DFT results

With PW91, we obtain for BaCaTi2O6 [Pm] (at 4 GPa) a harmonic average of the effective mass of holes over crystal directions of 1.205 m_0.
Calculations on TaAgAl<sub>2</sub> [I4/mmm] with PET-OMat-S (machine-learned potential) (remark: without LO-TO splitting) yield a maximum zone-center phonon frequency (no LO-TO splitting) of 277 cm^-1.
Calculations on RuCoNiSi<sub>6</sub> [I4mm] with PET-OMat-S (machine-learned potential) yield a cell volume per atom of 13.8 Å^3/atom.
Calculations on a two-dimensional crystal of ordered In<sub>0.5</sub>Ga<sub>0.5</sub>Se with DFT-LDA yield a theoretical bandgap energy of 1.27 eV.
With PET-OMat-S (machine-learned potential), we obtain for Li2WO3 [C2/c] (remark: doubtful: it relaxed to a cell whose proportions differ from the given one's by over 8%) a cell volume per atom of 10.0 Å^3/atom.
Calculations on Nb<sub>2</sub>CN [Pmmn] (under uniaxial strain of +2% in the [001] direction) with r²SCAN yield a theoretical bandgap energy of 0.00 eV.
Calculations on Ga<sub>2</sub>AlAs<sub>3</sub> [P3m1] (under uniaxial strain of +1% in the [11-20] direction) with GGA-PBEsol yield a cell length a of 4.024 Å, a c of 9.829 Å, a density of 4.683 g/cm³, a ⟨d<sub>NN</sub>⟩ of 2.461 Å, a shortest Ga–X distance (X in the first shell) of 2.461 Å and a longest Ga bond length in the first coordination shell of 2.474 Å.
Calculations on ScBN<sub>2</sub> [Amm2] (fixed AlBN<sub>2</sub> cell) with rev-vdW-DF2 yield a theoretical smallest direct gap of 0.645 eV.
Calculations on CSi2 [C2/m] with r²SCAN yield a ⟨d<sub>NN</sub>⟩ (C site, 4-fold coordination) of 1.705 Å.
With rVV10, we obtain for ordered W<sub>0.75</sub>Mo<sub>0.25</sub>S<sub>2</sub> [P-6m2] (strained +1.2% in shear between [0001] and [11-20]) a ⟨d<sub>NN</sub>⟩ of 2.439 Å, a shortest Mo–X distance (X in the first shell) of 2.435 Å and a longest Mo bond length in the first coordination shell of 2.436 Å.
With PET-OMat-S (machine-learned potential), we obtain for Pt<sub>2</sub>GaAl<sub>2</sub> [P3m1] a Hill-averaged shear modulus G<sub>H</sub> of 62.79 GPa, a Hill Young's modulus E<sub>H</sub> of 164.5 GPa, an elastic tensor component C<sub>11</sub> of 218.3 GPa, an elastic tensor component C<sub>12</sub> of 102.3 GPa, an elastic tensor component C<sub>13</sub> of 103.1 GPa and an elastic tensor component C<sub>33</sub> of 249.9 GPa.
With DFT-LDA, we obtain for 4H-germanium (P63/mmc starting geometry) a cell volume per atom of 21.8 Å^3/atom. Measurements on Ge (Fd-3m) find a volume of 22.64 Å³/atom (298 K, diffraction).